First-principles data

Sr5Ta4O15 [P-3m1], (01-12) surface | r²SCAN | surface energy 1.14 J/m2
Sc5Sb3S [P63/mcm] | r2SCAN+rVV10 | bulk modulus 88 GPa
CaLaFeO₄ [I4mm] | HSE | largest atomic moment 3.88 μB | magnetisation 0.00 T | lead of parallel spins over the best other order -217 meV per magnetic atom
Ga₄SnSb₂Se [I4̄], carriers: holes | HSE06 with spin-orbit coupling where it matters, at 300 K | density-of-states mass of the holes in HSE06 0.18 mₑ
B2 ScPd | r²SCAN | bulk modulus 122 GPa
CsUBr6 [R-3] | r2SCAN+rVV10 (remark: the magnetic order is undecided) | net magnetic moment 0.00 μB/atom
CrTaO4 [I41md] | HSE (remark: the magnetic order is undecided) | net magnetic moment 0.00 μB/atom
NbBrCl₄ [P1̄] | HSE | calculated least direct gap 2.96 eV
lutetium nitride (100) [Fm3̄m] | r²SCAN | adsorption energy of whole H2 in r2SCAN -0.08 eV
Nb₆OsPd (213) [I4/mmm] | r²SCAN | surface energy 2.55 J/m2
Nb₇B₆C₃ (101) [Cmmm] | r²SCAN | work function 3.95 eV
olivine-type cadmium orthogermanate | r²SCAN | formation energy -1.56 eV/atom
CoSn₃ [Cmce] | DFT-LDA | volume 19.6 Å³/atom
Ta₄BS₅ [C2/m] | r²SCAN | density 8.46 g/cm³ | energy above competing phases 18 meV/atom | cohesive energy 6.43 eV/atom | states at Fermi level 0.20 per eV per atom
CuCdAlS₃ [Cm] | HSE | volume 20.8 Å³/atom
fcc lanthanum [Fm3̄m], without spin polarization | r²SCAN | volume 36.9 Å³/atom; vs measured: La (Fm-3m): volume = 37.30 Å³/atom (diffraction)
Cu₄HfTe₄ [R3m], elements: metals | r2SCAN+rVV10 | energy of the cheapest swap of two unlike atoms 1.02 eV
MgAuIn [P6̄2m] | r2SCAN+rVV10 | shear modulus 29 GPa | Young's modulus 77 GPa
Zr₂CBi₂ [R3̄m] | r2SCAN+rVV10 | net magnetic moment 0.00 μB/atom
Ge3Si13 [P1] | HSE | calculated least direct gap 1.42 eV | calculated band gap with spin-orbit coupling 1.07 eV
AlSb [F-43m], elements: metals | DFT-LDA | energy of the cheapest swap of two unlike atoms 2.39 eV
Nd₄Cu₂O₇ (310) [C2/m] | r²SCAN | surface energy 0.94 J/m2
SrTl₂ [P6₃/mmc] | r²SCAN | volume 31.5 Å³/atom; vs measured: volume = 30.53 Å³/atom (diffraction)
ZnIn₂SnO₆ [R3], face: (1 0 0) | a search for surface states (r2SCAN) | calculated part of the gap that surface states fill 0.59 eV | calculated reach of filled surface states into the gap 0.45 eV | calculated reach of empty surface states into the gap 0.14 eV
Nb₂Co₃Ga [P6₃/mmc] | r²SCAN | density 8.72 g/cm³ | energy above competing phases 55 meV/atom | cohesive energy 5.20 eV/atom | states at Fermi level 0.70 per eV per atom
Zn₅In₂Te₈ [I4̄m2], neutral Te monovacancy | r2SCAN+rVV10 | change of the net moment by a vacancy 0.00 μB
Bi₂MgO₄ [C2/m], substitutional In impurity at the Mg site | a hydrogen-like model (on r2SCAN's band mass) (remark: a hydrogen-like estimate) | defect's donor level by HSE06, below the conduction-band bottom 0.01 eV | defect's deepest level by HSE06, from the nearer band edge 0.01 eV
CaAl₂As₂ [R3̄m] | G0W0@r2SCAN (with r2SCAN's spin-orbit coupling added) | calculated least direct gap by G0W0 with spin-orbit coupling 1.87 eV | calculated excess of the least direct gap over the band gap by G0W0 with spin-orbit coupling 0.70 eV
InF3 [R-3c], (01-12) surface | r2SCAN+rVV10 | ionization energy 9.56 eV
MoBe (150) [Cmcm] | r²SCAN | work function 4.64 eV
ordered Cd₀.₅Zn₀.₅Te [P4̄m2] | G0W0@r2SCAN (with r2SCAN's spin-orbit coupling added) | calculated least direct gap by G0W0 with spin-orbit coupling 1.80 eV | calculated excess of the least direct gap over the band gap by G0W0 with spin-orbit coupling 0.00 eV
ordered Al₂GeTe₀.₉₃₇₅S₀.₀₆₂₅ [P4̄] | HSEsol | formation energy -0.27 eV/atom